First-principles data

compound	symmetry	system	theory	remark	theoretical energy gap [eV]	experimental value
Pd2PtCu	Imma	-	r²SCAN	-	0.00	-
MnFeTeO6	P4_2nm	-	r2SCAN+U	-	0.48	-
K2CuNbSe4	Fddd	-	HSE	-	1.88	-
CsRbPbI6	F-43m	-	HSE	-	0.00	-
BaSiO3	Pna2_1	-	r²SCAN	-	5.35	-
CsCeCuS3	Cmcm	-	HSE	-	1.81	-
RbTl2I3	I4/mmm	-	HSEsol	-	3.01	-
Sn2SbP	P4/nmm	ISPIN = 1	r²SCAN	-	0.00	-
Ba2PH	R-3m	-	HSE	-	1.94	-
Ti3N3IBr2	Pmmn	-	HSE	-	1.38	-
LiSr2Be2AlO6	P-3m1	-	HSE	-	5.19	-
Cs2NaAgCl6	I4/mmm	ISPIN = 1	r2SCAN+rVV10	-	0.30	-
LiBaP	P6_3/mmc	-	HSE	-	1.68	-
MnCrS2Cl	Pnma	-	r²SCAN	-	0.91	-
Li2ZrBr4Cl2	C2/c	-	r²SCAN	-	3.22	-
KPmF4	P4/mmm	-	HSE	4f levels left out	8.91	-
Ag3F8	P-1	-	HSE	-	2.25	-
Yb5Si3C	P6_3/mcm	-	r²SCAN	-	0.00	-
NaZnP	P63/mmc	-	HSE	-	2.03	-
Tc4Al11	P-1	-	r²SCAN	-	0.00	-
Rb2Pt3Se4	R-3m	-	r2SCAN+rVV10	-	1.52	-
Ru2Br5Cl13	P1	-	r2SCAN+rVV10	-	0.64	-
C38-type MnAlGe	-	-	GGA-PBEsol	-	0.00	band gap = 0 eV (metallic, no gap)
TlNbWO6	Ima2	-	HSE	-	4.40	-
Li2WO4	I4/mmm	-	HSE	-	1.72	Li2WO4 (R-3): optical gap = 3.5 eV (indirect allowed Tauc fit, UV-Vis Kubelka-Munk Tauc plot)
BaCaMo2O8	C2/c	-	HSE	-	6.00	-
SrLa3FeN4	P4/nmm	-	r²SCAN	-	0.00	-
Pd6Si2P	P-6	-	r²SCAN	-	0.00	-
Lu2SeO6	P321	-	HSE	-	4.54	-
RbAl2F7	P2/m	-	PBE0	-	9.87	-
K2AuSb	Cmcm	-	HSE	-	1.46	-
Ga2AlTe3	C2/m	-	HSE	-	1.90	-